DFT results

We ran HSE on a neutral Ag vacancy (next to 10 Ag and 2 Al) in Ag7Al (C2/m) (32-atom cell) and found that its density of states within about 0.4 eV of the Fermi energy is 0.252 states/eV per atom.

We ran GGA-PBEsol on CaHOAt (C2/m, no. 12) and found that its bulk elastic modulus is 28 GPa.

We ran DFT-LDA on MnCo2Zn (Fm-3m, no. 225) and found that its average volume per atom is 10.6 A^3/atom.

We ran HSE on the TiNb(1 1 0) surface (P4/mmm, no. 123) (14.5 Å film) and found that its density of states within about 0.2 eV of the Fermi energy is 1.095 states/eV per atom.

We ran GGA-PBEsol on the Nb4Au(1 0 0) surface (C2/m, no. 12) (6.7 Å film) and found that its density of states within about 0.2 eV of the Fermi energy is 1.468 states/eV per atom.

We ran HSE on In3Ga2P4As (I-4m2, no. 119) and found that its computed largest eigenvalue gap in the neighborhood of the Fermi level is 1.388 eV and its computed energy separation between the highest filled and lowest empty states is 1.388 eV.

We ran PBEsol+DMFT on Cr5S8 (C2/m) (remark: not the ground state) and found that its largest local d moment surviving at long times in the paramagnet is 3.112 μB and its highest instantaneous on-site magnetic moment of the d electrons is 3.359 μB.

We ran PBEsol+D3 on Au substituting for Mg in orthorhombic MgGeN2 (Pna21) (1 in 8) (remark: doubtful: it includes the strain energy of another functional's geometry) and found that its ΔE_sub is 5.26 eV.

We ran r²SCAN on WC-type niobium(III) nitride and found that its bulk elastic modulus is 332 GPa. When NbN (hexagonal epsilon, P63/mmc) is measured, the bulk modulus is 373 GPa (ceramic, 300 K, ultrasonic measurements).

When Ge at the As position (Ge(As)) in BaTa2As2O11 (R-3m, no. 166) (25% Ge) is calculated with r²SCAN (remark: doubtful: the cell's symmetry or starting geometry may have kept it from a lower structure), the highest spin magnetic moment among all atomic sites is 0.376 μB.

When Zr8Pd5Pt3Sn2Ge2Si4 (Cm, no. 8) is calculated with HSE, the density is 8.338 g/cm^3, the mean NN distance is 2.620 Å, the unit-cell edge length a is 15.08 Å, the b is 8.690 Å, the lattice constant c is 8.716 Å and the β angle of the conventional unit cell is 125.2 degrees.

We ran r2SCAN+D3(BJ)-ATM on S at the As position (S(As)) in InGa2AlAs4 (I-42m, no. 121) (1 in 16) and found that its computed largest eigenvalue gap in the neighborhood of the Fermi level is 0.906 eV and its computed energy separation between the highest filled and lowest empty states is 0.000 eV.

When a sheet of LaFAt2 (R3m) (1 layer) is calculated with r2SCAN+D3(BJ), the E_form is -2.68 eV atom⁻¹.

We ran rVV10 on Pt3ZrTeSe7 (P3m1, no. 156) and found that its density of states within about 0.4 eV of the Fermi energy is 0.324 states/eV per atom.

When Sb at the Bi position (Sb(Bi)) in Bi2S3O12 (C2/c, no. 15) (1 in 4) is calculated with mBEEF (remark: doubtful: it includes the strain energy of another functional's geometry), the ΔE_sub is 0.60 eV.

When the neutral C self-interstitial (C(i)) in Ti2WTa2C5 (R3m, no. 160) (40-atom cell) is calculated with OFR2, the density of states within about 0.4 eV of the Fermi energy is 0.258 states/eV per atom.